SmTiCo$_{11}$ [Imm2, #44]; r2SCAN meta-GGA; volume: 12.5 Å³/atom
InAl$_{7}$Ge$_{8}$O$_{28}$ [P1, #1]; HSE06 hybrid DFT; volume: 11.8 Å³/atom
Bi$_{2}$Se$_{3}$ [Pnma, #62]; HSE06+D3; volume: 26.6 Å³/atom; vs experiment: volume 28.11 Å³/atom (diffraction)
BaNiTeO$_{6}$ [P312, #149]; r2SCAN meta-GGA; volume: 14.3 Å³/atom
Li$_{4}$IrO$_{4}$ [I4/m, #87]; r2SCAN meta-GGA; volume: 10.4 Å³/atom
Cs$_{2}$Cu$_{2}$SnTe$_{4}$ [Ibam, #72], ISPIN = 1; r²SCAN+rVV10; volume: 34.1 Å³/atom
Ga$_{2}$AlN$_{3}$ [Cmc2$_{1}$, #36]; r²SCAN+rVV10; volume: 11.0 Å³/atom
Mg$_{7}$Cd$_{16}$Zn$_{8}$WSe$_{32}$ [P1, #1]; r²SCAN+rVV10; volume: 26.2 Å³/atom
Ag16Hg8CrSn7Se32 [Cm]; r²SCAN+rVV10; volume: 27.3 Å³/atom
Li$_{2}$ZrN$_{2}$ [P-3m1, #164]; r2SCAN meta-GGA; volume: 10.1 Å³/atom
Ba$_{5}$SrLa$_{2}$Fe$_{4}$O$_{15}$ [Cc, #9]; r²SCAN+U; volume: 15.8 Å³/atom
Bi4HfSi5O18 [Pm]; HSE06 hybrid DFT; volume: 14.4 Å³/atom